As measured, MgGeO3 (Pbca) has an optical gap of 5.68 eV (polycrystal, 295 K, diffuse reflectance).
Task: estimate the LDA result for perovskite magnesium metagermanate.
Answer: calculated bandgap energy 3.2 eV